At the SevenNet-0 (machine-learned potential) level, trigonal TiNbCN (P3m1) shows a shear modulus (Hill average) of 115.9 GPa, a Young's modulus (Hill average) of 302.4 GPa, an elastic constant C11 of 435.2 GPa, an elastic constant C12 of 166.7 GPa, an elastic constant C13 of 132.9 GPa and an elastic constant C33 of 596.7 GPa. In experiments on TiNbCN (alloy, Fm-3m), the Young's modulus is 460 GPa (sound velocity).
According to PET-OMAD-S (machine-learned potential), cubic Al3ScN4 (Pm-3m) has a shear modulus (Hill average) of 196.5 GPa, a Young's modulus (Hill average) of 466.6 GPa, a highest zone-centre vibration of the computed cell of 715.0 cm⁻¹, an energy of mixing from ScN and AlN in the Fm-3m structure of 158.0 meV/atom, a Poisson's ratio (Hill average) of 0.187 and a longitudinal speed of sound in a polycrystal of 11.14 km/s.
According to DFT-PBEsol, wurtzite beryllium oxide (P6_3mc) has a shear modulus (Hill average) of 154.1 GPa, a Young's modulus (Hill average) of 374.6 GPa, an elastic constant C11 of 437.8 GPa, an elastic constant C12 of 127.3 GPa and an elastic constant C13 of 91.18 GPa. Experimentally, BeO (P63mc) has a shear modulus of 161.8 GPa (polycrystal, 298 K), a Young's modulus of 386 GPa (298 K), a C11 of 470 GPa (bromellite, 298 K), a C12 of 127 GPa (bromellite) and a C13 of 88 GPa (bromellite).
According to DFT-PBEsol, rock-salt magnesium oxide (under +1.5% shear between [110] and [001]) has a shear modulus (Hill average) of 124.8 GPa, a Young's modulus (Hill average) of 296.2 GPa, an energy relative to the unstrained cell of 0.943 meV/atom, a shear stress of 2.163 GPa and a Poisson's ratio (Hill average) of 0.187. Measurements on unstrained MgO (Fm-3m) find a shear modulus of 129 GPa (isotropic-solid value) and a Young's modulus of 310 GPa (ceramic, typical value). Measurements on unstrained MgO (periclase, Fm-3m) find a Poisson's ratio of 0.182 (298 K, isotropic average from single crystal, ultrasonic interferometry).